LDA predicts that Ga7AlSb8 [Pmm2] (remark: doubtful: the gap is so narrow that the bands may be inverted) has a harmonic mean of the directional hole effective masses of 0.043 m₀.

PET-OMAD-S (machine-learned potential) predicts that SnGeSi8 [R3m] has an elastic stiffness constant C$_{44}$ of 34.98 GPa, a polycrystalline Poisson's ratio ν (Hill average) of 0.275, a hardness (Vickers, empirical estimate) of 6.223 GPa, an isotropic aggregate V$_P$ of 6.433 km/s, a polycrystalline shear wave velocity of 3.582 km/s and a Debye temperature from elastic constants of 427.0 K.

PET-OMat-S (machine-learned potential) gives Cs2SnPCl [P-6m2] (remark: without LO-TO splitting) a top zone-centre optical mode of 212 cm-1.

PBEsol gives L12 Ni$_3$Pt a cell length a of 3.600 angstrom, a ρ$_{calc}$ of 13.21 g/cc and an average nearest-neighbor distance ⟨d$_{NN}$⟩ of 2.546 angstrom. When Ni3Pt (Pm-3m) is measured, a = 3.67 Å (cP4).

GFN1-xTB (tight binding) gives SiC$_3$ [No. 115] a Debye temperature from elastic constants of 1349 K.

r²SCAN gives MgCdZnO3 [P3m1] (-2% biaxial strain in the (11-20) plane) an electron effective mass of 0.24 m₀.

PW91 gives Ba2LaTi3O8 [P4/mmm] a ΔH$_f$ of -3.2 eV atom⁻¹.

PBE gives ruthenium diboride [No. 70] a ρ$_{calc}$ of 7.571 g/cc, an average nearest-neighbor distance ⟨d$_{NN}$⟩ of 2.026 angstrom, a cell length a of 3.990 angstrom, a unit-cell edge length b of 6.625 angstrom, a c of 8.145 angstrom and a mean distance between the boron site and the 10 closest atoms of 2.309 angstrom. Experiment gives RuB2 (Pmmn) a density of 7.567 g/cm³ (X-ray).

optB86b-vdW predicts that anatase TiO2 [I41/amd] (remark: without LO-TO splitting) has a top zone-centre optical mode of 616 cm-1. Experimentally, it has a highest zone-centre phonon of 639 cm⁻¹ (anatase, powder, Raman).

PBEsol predicts that TiSi2 [I4/mmm] has a volume per atom of 14 A^3/atom. In experiments on TiSi2 (Fddd), the volume is 14.14 Å³/atom (diffraction).

rSCAN predicts that a sheet of GaSe (on the lattice of GaS) has an ionization energy of 6.0 eV.

LDA (VWN) gives ZnSc$_2$O$_4$ [No. 160] a calculated band gap of 2.7 eV.

PBE gives AuPtCs$_2$O$_6$ [No. 225] (at 15 GPa) a volume per atom of 13 A^3/atom.

PBE predicts that Mg3V5Fe [C2] has a cell length a of 13.94 angstrom, a unit-cell edge length b of 7.960 angstrom, a c of 5.161 angstrom and a cell angle beta (conventional cell) of 90.00 deg.

HSE06+D3(BJ) predicts that CdZnSi2O6 [R3] has a calculated band gap of 4.5 eV.

PBEsol predicts that rhodium aluminide [No. 166] (on the lattice of CoAl) has an average nearest-neighbor distance ⟨d$_{NN}$⟩ of 2.465 angstrom and a mean distance between the rhodium site and the 12 closest atoms of 2.573 angstrom.

GFN1-xTB (tight binding) gives CuAu-I AlGaAs$_2$ a G$_H$ of 29.38 GPa, a Hill-averaged Young's modulus of 76.08 GPa and an E − E(Pmc21) of -3.19 meV per atom.

PBEsol predicts that Sn$_2$Zn$_3$Pt$_3$ [No. 6] (+3.6% shear strain between [010] and [100]) has a calculated band gap of 0.0 eV.

RPBE predicts that Ir$_3$LaGeSi [No. 194] has a DOS near E$_F$ (about ±0.4 eV) of 0.284 states/eV per atom.

PBE gives TiSTe [No. 164] (on the lattice of MoSTe) a magnetic moment per atom of 0.0 Bohr magnetons per atom.

LDA gives In$_2$BrI [No. 8] (+2% biaxial strain in the (001) plane, other dimensions held) an electron effective mass of 0.19 m₀.

r²SCAN gives MoReS2Se2 [P-6m2] (+0.8% biaxial strain in the (0001) plane) a DOS near E$_F$ (about ±0.2 eV) of 0.421 states/eV per atom.

PBEsol gives cubic potassium ferrite (on the lattice of KAlO2) a DOS near E$_F$ (about ±0.2 eV) of 0.491 states/eV per atom, a spin polarization near the Fermi level of -40.56 % and a largest atomic spin magnetic moment of 2.081 μ_B. In experiments on unstrained KFeO2 (Pbca), the ordered moment is 3.91 μB (for Fe).

PBE gives CuAu-ordered Ga2PAs [P-4m2] (+1% biaxial strain in the (100) plane) (remark: doubtful) a low-frequency dielectric constant of 16.